Computed values

1. InPd2Mn [Fm-3m], biaxially strained by +1.5% in the (001) plane: DFT (LDA) density of states within about 0.2 eV of the Fermi level 0.530 states/eV per atom, mean Fermi velocity 5.958 10⁵ m/s, spin polarisation near the Fermi level -29.40 %, largest spin moment on one atom 3.664 μB, energy relative to the unstrained cell 0.863 meV/atom, mean in-plane stress, positive in tension 0.416 GPa; vs experimental value: unstrained InPd2Mn (Fm-3m): ordered moment = 4.3 μB (powder, for Mn, neutron diffraction)
2. Zn3MgSeTe2S [Pm]: DFT-r2SCAN volume 25.8 Å³ per atom
3. K2ThCu2S4 [C2/m], at 4.5 GPa: DFT-r2SCAN theoretical band gap 1.13 eV; vs experimental value: K2ThCu2S4 (C2/m) at ambient pressure: band gap = 2.17 eV (optical measurement)
4. AlKSeTe [I2_12_12_1]: DFT-r2SCAN volume 32.7 Å³ per atom
5. GaAl3O4 [P1], ε_[001] = +2.4%, uniaxial: DFT-PBEsol volume 15.0 Å³ per atom
6. NiIr2W [I4/mmm]: SevenNet-0 (machine-learned potential) elastic constant C44 125.8 GPa, Poisson's ratio (Hill average) 0.380, longitudinal speed of sound in a polycrystal 4.554 km/s, transverse speed of sound in a polycrystal 2.005 km/s, elastic Debye temperature 279.7 K
7. Ga4InP3Sb2 [R3m], biaxially strained by +3% in the (0001) plane: PET-OMAD-S+D3(BJ) (machine-learned potential) volume 24.6 Å³ per atom
8. AlGa2In2N5 [R3m]: DFT-PBEsol electron effective mass 0.09 electron masses
9. Mg2Ba2As2O [P6_3/mmc]: DFT-PBEsol hole mass (harmonic mean over directions) 0.508 m_e, shear modulus (Hill average) 31.04 GPa, Young's modulus (Hill average) 77.70 GPa, elastic constant C11 94.03 GPa, elastic constant C12 46.99 GPa
10. Ga2Sc3YN6 [P2/m]: WC electron effective mass 0.20 electron masses
11. gadolinium aluminate [R-3c]: DFT-PBEsol lattice constant a 5.284 Å, lattice constant c 12.70 Å, density 7.538 g/cm³, mean distance to the nearest neighbour 1.969 Å; vs experimental value: GdAlO3 (perovskite, Pnma): density = 7.44 g/cm³ (from unit-cell volume)
12. Rh2TaB4 [Immm], +1.5% axial strain along [001] at fixed cross-section: SevenNet-0 (machine-learned potential) (remark: doubtful: it relaxed to a cell whose proportions differ from the given one's by over 8%) energy relative to the unstrained cell 2.782 meV/atom, uniaxial stress, positive in tension 5.966 GPa